compound  space group  system  theory  remark  result  expt.
ScAuSi  P-6m2  -1.5% biaxial strain in the (0001) plane, other dimensions held  WC  -  calculated band gap Eg 0.00 eV  -
fcc silver  -  -  WC  -  density of states N(E) averaged over approximately EF ± 0.2 eV 0.263 states/eV per atom; Fermi velocity averaged over the Fermi surface 14.17 10⁵ m/s  -
orthorhombic lanthanum niobate  Pmc2_1  -  PBEsol+U  -  hole conductivity effective mass (directional harmonic mean) 1.251 mₑ  -
monoclinic Ni3PdSi4  Pm  +2% axial strain in the [001] direction  DFT-PBEsol  -  maximum first-shell Si–neighbour separation r_max 2.733 angstrom; average lateral strain -0.744 %  -
cubic AlMn2V  Pm-3m  -  DFT-PBE  doubtful  density 6.319 g/cm^3; average distance from each atom to its closest neighbor 2.483 angstrom; lattice parameter along the a axis 5.823 angstrom  -
tetragonal Al2WTi  I4/mmm  -  RPBE  -  density of states N(E) averaged over approximately EF ± 0.2 eV 0.555 states/eV per atom; Fermi velocity averaged over the Fermi surface 4.172 10⁵ m/s  -
hexagonal RuScGe  P-62m  -3.6% biaxial strain parallel to (0001)  PET-OMat-S (machine-learned potential)  -  volume 16.3 Å³ per atom  -
hexagonal NiPtMn2Sb2  P-62m  -  PET-OMat-S (machine-learned potential)  -  ΔEf -0.03 eV/atom  -
triclinic Bi3As5O12  P1  -  SevenNet-0+D3(BJ) (machine-learned potential)  -  frequency of the lowest Γ-point optical mode (negative values denote imaginary frequencies) 18.37 cm-1  -
hexagonal MoSnS2Se2  P-6m2  +3% biaxial strain parallel to (0001)  rev-vdW-DF2  without LO-TO splitting  top zone-centre optical mode 339 cm-1  -
Al2SeS  Cm  -  HSE06@PBE  -  calculated band gap Eg 1.98 eV  -
wurtzite indium antimonide  -  -  PBEsol+D4  -  ΔEf -0.02 eV/atom  InSb (zincblende, F-43m): formation enthalpy = -29.3 kJ/mol (298 K)
monoclinic Zr3CN2  C2/m  -  DFT-r2SCAN  -  density of states N(E) averaged over approximately EF ± 0.4 eV 0.285 states/eV per atom  -
cubic thorium dodecaboride  Fm-3m  at a pressure of 10 GPa  DFT-r2SCAN  -  calculated band gap Eg 0.00 eV  -
CuZr2  C2/m  -1.2% biaxial strain in the (010) plane  PET-OMAD-S (machine-learned potential)  -  volume 18.6 Å³ per atom  unstrained CuZr2 (I4/mmm): volume = 19.33 Å³/atom (diffraction)
orthorhombic Si3CGe2  Imm2  +4.5% biaxial strain parallel to (001)  GFN1-xTB (tight binding)  -  density of states N(E) averaged over approximately EF ± 0.2 eV 0.031 states/eV per atom; energy relative to the unstrained structure 32.26 meV per atom; average in-plane stress (σxx + σyy)/2 (tensile > 0) 6.024 GPa  -
tetragonal manganese gallium selenide  I-42m  -  DFT-HSE06  -  net magnetization 0.00 Bohr magnetons per atom  -
BeO  F-43m  -  PBE0  -  calculated minimum direct band gap 10.02 eV  BeO (wurtzite, P63mc): band gap = 10.6 eV
monoclinic MnKP2S7  C2  -  PET-OMat-S (machine-learned potential)  -  frequency of the lowest Γ-point optical mode (negative values denote imaginary frequencies) 20.03 cm-1  -
tetragonal Sn3HfO8  P-4m2  at a pressure of 16 GPa  PET-OMat-S (machine-learned potential)  -  volume 10.8 Å³ per atom  -
monoclinic Bi2AgS3Br  P2_1/m  -2.4% axial strain in the [100] direction  SevenNet-0 (machine-learned potential)  -  volume 24.7 Å³ per atom  -
tetragonal Al2GaP3  I-4m2  -  DFT-PBE  -  calculated band gap Eg 1.59 eV  -
WMoO6  Pmm2  -0.75% uniaxial strain along [001]  DFT (LDA)  -  volume 13.5 Å³ per atom  -
wurtzite CdS  P63mc  +1.5% biaxial strain in the (0001) plane, other dimensions held  DFT-PBE  -  energy relative to the unstrained structure 4.331 meV per atom; average in-plane stress (σxx + σyy)/2 (tensile > 0) 1.718 GPa  -